[r2SCAN] rock-salt scandium monocarbide: average volume per atom = 12.8 Å3/atom
[r2SCAN] orthorhombic ordered In0.75Al0.125Ga0.125Te (Amm2, #38): average bond length from Al to its 4 closest atoms = 2.650 Å
[PBEsol] Nb2AsP (Imm2), (010) surface, 11.9 Å film: work function = 4.56 eV
[PBEsol] ordered SnMg0.75Cd0.25O2, 2D sheet (remark: doubtful: the cell and its end members may not have kept one structure): ΔE_mix vs. isostructural 2D SnCdO2 and 2D SnMgO2 = 3.473 meV atom⁻¹
[EAM (force field)] CuAu-type PtNi, (110)-oriented surface, thickness t = 13.3 Å: surface energy γ = 2.48 J m⁻²
[PBE] ZrSiO4 (I41/amd), (110) surface, 7.0 Å film (remark: doubtful: it includes the strain energy of another functional's geometry): surface energy γ = 1.07 J m⁻²
[SCAN] cubic SnLiSc (F-43m, #216), Pb-on-Li substitution (Pb_Li), site fraction 1/8: density of states N(E) averaged over approximately E_F ± 0.4 eV = 0.328 states/eV per atom
[PET-OMAD-S (machine-learned potential)] rhombohedral Nb3ZrC4 (R-3m, #166): E_f = -0.73 eV per atom
[revPBE] Cd6SnSb (P4/mmm), Pb substituting for Sn, 1 in 4 (remark: doubtful: it includes the strain energy of another functional's geometry): substitution energy = 0.01 eV
[WC] monoclinic Al3GaIn2P3As3 (Cm, #8), (010)-oriented surface, thickness t = 18.2 Å: ionization energy = 5.10 eV
[PET-OMat-S+D3(BJ) (machine-learned potential)] Cd3ZnS2Se2 (P3m1), neutral S vacancy (next to 1 Cd and 3 Zn), 32-atom cell, from the pure elements: defect formation energy = 3.01 eV
[PBE] orthorhombic ordered Hf0.5Ti0.5Si2 (Amm2, #38), (010)-oriented surface, thickness t = 5.4 Å: work function = 4.49 eV
[PBE] tetragonal TiSnO4 (I41md, #109), (110)-oriented surface, thickness t = 4.7 Å: ionization energy = 8.00 eV
[HSE06] InGa3Al2N6 (P-4m2): calculated max. energy gap near E_F = 2.510 eV, calculated HOMO-LUMO energy gap ΔE_HL = 2.510 eV
[PBEsol] BaSr2Pt3Sb3 (R32): K_0 = 67 GPa
[PBEsol] rhombohedral Hf4C3N (R-3m, #166), (11-20)-oriented surface, thickness t = 6.5 Å: density of states N(E) averaged over approximately E_F ± 0.2 eV = 0.325 states/eV per atom
[HSE06@PBE] 6H-zinc monosulfide, (10-10)-oriented surface, thickness t = 4.4 Å: calculated E_g^dir = 1.746 eV [lab value: bulk ZnS (6H, P63mc): band gap 3.84 eV]
[r2SCAN] orthorhombic Li2PNO2 (Cmc21, #36), Ge-on-P substitution (Ge_P), site fraction 1/6: substitution energy = 4.68 eV
[optB88-vdW] NaGa4, (100) film, about 8 Å thick, with In for the outermost Ga (remark: doubtful): density of states N(E) averaged over approximately E_F ± 0.2 eV = 0.307 states/eV per atom
[PBE] hexagonal ordered Sn0.5Ge0.5 (P63mc, #186) (remark: doubtful): density of states N(E) averaged over approximately E_F ± 0.2 eV = 0.025 states/eV per atom
[PBEsol] trigonal In3Ni2 (P-3m1, #164): density of states N(E) averaged over approximately E_F ± 0.2 eV = 0.339 states/eV per atom
[PBEsol] monoclinic AgY2KO4 (C2/m, #12), (010)-oriented surface, thickness t = 3.4 Å: surface energy γ = 0.87 J m⁻²
[r2SCAN] ZrGeO4 (Cmmm), (010) surface, 16.9 Å film: electron affinity = 5.87 eV
[optB88-vdW] orthorhombic SbSeI (antimony selenide iodide) (Pnma, #62), As-on-Se substitution (As_Se), site fraction 1/8: calculated max. energy gap near E_F = 1.023 eV, calculated HOMO-LUMO energy gap ΔE_HL = 0.000 eV [lab value: undoped SbSeI (Pnma): band gap 1.66 eV]
[LDA] fcc cobalt metal, (311)-oriented surface, thickness t = 10.4 Å: density of states N(E) averaged over approximately E_F ± 0.2 eV = 1.117 states/eV per atom, spin polarization P close to the Fermi level = -71.38 %, maximum local spin moment = 1.839 Bohr magnetons
[BLYP] hexagonal SnCu3 (P63/mmc, #194), (0001)-oriented surface, thickness t = 4.2 Å: density of states N(E) averaged over approximately E_F ± 0.2 eV = 0.467 states/eV per atom
[PET-OMat-S (machine-learned potential)] trigonal AlSc2N3 (P-3m1, #164), (10-10)-oriented surface, thickness t = 10.8 Å: surface energy γ = 2.77 J m⁻²
[HSE06@PBE] In2ClBr (Amm2), sheet, 1 layer: calculated bandgap energy = 3.08 eV
[PBE+D3(BJ)] monoclinic ordered P2S1.5Se1.5 (Cm, #8): lattice constant a = 12.80 Å, unit-cell edge length b = 3.479 Å, unit cell dimension c = 8.919 Å
[PBE] Sb4SeTe5 (Cm), (010) surface, 8.5 Å film: mean distance to the closest neighbouring atom = 2.769 Å, slab thickness between the outermost nuclei = 9.241 Å, smallest interatomic separation = 2.584 Å
[PBEsol] cubic Cd3Ca (Pm-3m, #221), (111)-oriented surface, thickness t = 13.2 Å: work function = 3.41 eV
[LDA] rhombohedral FeScCl6 (R3, #146) (remark: doubtful): effective mass of electrons = 3.38 mₑ